HgTe in F-43m (+2.4% uniaxial strain along [001]) was studied in GGA-PBEsol, where its V/N equals 34.8 Å³ per atom. Experimentally, unstrained HgTe (F-43m) has a volume of 33.70 Å³/atom (diffraction).
Sr₂TeSeO₆ in Pm was studied in GGA-PBEsol, where its enthalpy of formation equals -2.00 eV per atom.
Within r²SCAN+D3(BJ), W₄S₃Se₅ in P3m1 (-1% biaxial strain in the (0001) plane) is found to have a perpendicular strain ε⊥ along the (0001) normal of 0.391 %.
Within LAK, AlAgTe2 in P-421m (remark: doubtful: it includes the strain energy of another functional's geometry) is found to have an enthalpy of formation of -0.12 eV per atom.
Within optB86b-vdW, rock-salt VN in Fm-3m is found to have a mean density of states in a window of roughly ±0.2 eV centred on EF of 0.839 states/eV per atom and a Fermi-surface average of vF of 4.429 10⁵ m/s.
Within HSE06@PBE, GeSi₃O₈ in Cmmm (-0.5% biaxial strain in the (001) plane) is found to have a calculated smallest valence-to-conduction band gap at the same k-point of 5.998 eV.
Within r²SCAN, HfTi3Se8 in P-43m (remark: doubtful) is found to have an orientationally averaged effective hole mass (harmonic average) of 0.332 m_0.
SiGe in Pmma (-1% biaxial strain in the (001) plane) was studied in Tersoff (force field), where its elastic strain energy equals 2.033 meV atom⁻¹ and its avg. in-plane stress (+ = tension) equals -1.543 GPa.
SnGe₂O₆ in C2 (P1 order with 33% unlike pairs) was studied in rigid-ion Morse (force field), where its energy relative to the C2 ordering with 67% unlike pairs equals 10.82 meV atom⁻¹.
Within GGA-PBE, Cd3Cu3P4 in P-42m (at 6 GPa) (remark: doubtful) is found to have a mean density of states in a window of roughly ±0.2 eV centred on EF of 0.487 states/eV per atom.
Within GGA-PBEsol, tricopper nitride (Cu₃N) in Pm3̄m (-1.2% uniaxial strain along [001]) is found to have a lowest zone-centre optic mode frequency (negative when imaginary) of 87.28 cm⁻¹.
Within WC, PbSrRu₂O₆ in Amm2 is found to have a mean density of states in a window of roughly ±0.2 eV centred on EF of 0.580 states/eV per atom.
Within PET-OMat-S (machine-learned potential), hcp gold in P6₃/mmc (-1.6% biaxial strain in the (11-20) plane) (remark: without LO-TO splitting) is found to have a highest phonon wavenumber at q = 0 (without LO–TO splitting) of 140 cm⁻¹.
Ho5Eu3MnGa3 in P63mc was studied in PBE+U, where its V/N equals 27.5 Å³ per atom.
B20 manganese silicide (+1.6% uniaxial strain along [111]) was studied in AM05 (remark: doubtful), where its V/N equals 11.2 Å³ per atom. Experimentally, unstrained MnSi (P213) has a volume of 11.82 Å³/atom (diffraction).
Within GGA-PBE, YSc₂In₂N₅ in Cm (-1% biaxial strain in the (001) plane) is found to have an orientationally averaged effective hole mass (harmonic average) of 0.486 m_0, an elastic strain energy of 2.931 meV atom⁻¹ and an avg. in-plane stress (+ = tension) of -3.520 GPa.
Within HSE06@PBE, GaAl₂P₃ in Imm2 is found to have a calculated smallest valence-to-conduction band gap at the same k-point of 2.659 eV.
La₂MnSnO₆ in C2/m (+2% uniaxial strain along [100]) was studied in PET-OMat-S (machine-learned potential), where its V/N equals 14.1 Å³ per atom.
Within PET-OMat-S (machine-learned potential), Mg₆AuAg in P4/mmm is found to have a GH of 20.73 GPa, a Hill Young's modulus EH of 54.47 GPa, a C11 of 66.37 GPa, a C12 of 36.93 GPa, a C13 of 43.83 GPa and a C33 of 56.71 GPa.
PbCd₄S₄Se in I4̄m2 (+3% biaxial strain in the (100) plane) was studied in PBE+D3, where its effective mass of electrons equals 0.20 m_0.
InAgO in Cmme was studied in GGA-PBEsol (remark: doubtful: it includes the strain energy of another functional's geometry), where its enthalpy of formation equals -0.29 eV per atom.
Within GGA-PBEsol, Sc₄GaAl₃N₈ in Pm (-2% uniaxial strain along [100]) is found to have a cell length a of 5.945 angstrom, a unit-cell edge length b of 3.054 angstrom, a cell length c of 9.190 angstrom, a mass per unit volume of 4.646 g/cm3, a mean nearest-neighbour distance of 2.077 angstrom and a minimum first-shell distance around Al of 1.992 angstrom.
Sc₃Ru₂ in P6₃/m was studied in PET-MAD-S 1.6 (machine-learned potential), where its lowest zone-centre optic mode frequency (negative when imaginary) equals 20.71 cm⁻¹.
Within GGA-PBE, Gd3CeO4 in Amm2 is found to have a cell length a of 3.830 angstrom, a unit-cell edge length b of 7.669 angstrom, a cell length c of 10.84 angstrom, a mass per unit volume of 7.053 g/cm3, a mean nearest-neighbour distance of 2.335 angstrom and a minimum first-shell distance around Ce of 2.320 angstrom.
Within r²SCAN, Mn₃Pt₃SbP₂ in P6̄ (remark: doubtful: it includes the strain energy of another functional's geometry) is found to have an enthalpy of formation of -0.43 eV per atom.
A freestanding sheet of Sn₂SeTe (+2% biaxial strain in its plane) was studied in GLLB-SC (remark: doubtful), where its effective mass of electrons equals 0.12 m_0.
Zn₄SSeTe₂ in Pm was studied in GGA-PBEsol, where its orientationally averaged effective hole mass (harmonic average) equals 0.214 m_0.
Within GFN1-xTB (tight binding), Ge₂SiC in Pmm2 is found to have a calculated Eg of 0.00 eV.
Within r²SCAN, In₂Ga₂As₃Bi in P3m1 is found to have a mean density of states in a window of roughly ±0.2 eV centred on EF of 0.098 states/eV per atom.
InGa5P3As3 in Pm (-4.5% uniaxial strain along [100]) was studied in GGA-PBEsol, where its effective mass of electrons equals 0.17 m_0.
ReLi2Cl6 in R-3 was studied in rSCAN (remark: not the ground state), where its orientationally averaged effective hole mass (harmonic average) equals 2.050 m_0 and its highest spin magnetic moment among all atomic sites equals 2.438 μ_B.
1T-niobium(IV) telluride in P3̄m1 was studied in PBE+D3(BJ), where its V/N equals 25.1 Å³ per atom. Experiment gives NbTe2 (C2/m) a volume of 26.20 Å³/atom (diffraction).